Calculated properties

RPBE gives fluorite-type CoSi2 (uniaxially strained by -3% along [001]) an average volume per atom of 13 Å³ per atom. In experiments on unstrained CoSi2 (Fm-3m), the volume is 12.87 Å³/atom (diffraction). PET-MAD-S 1.6 (machine-learned potential) gives BeZnSeTe in R3m an average volume per atom of 23 Å³ per atom.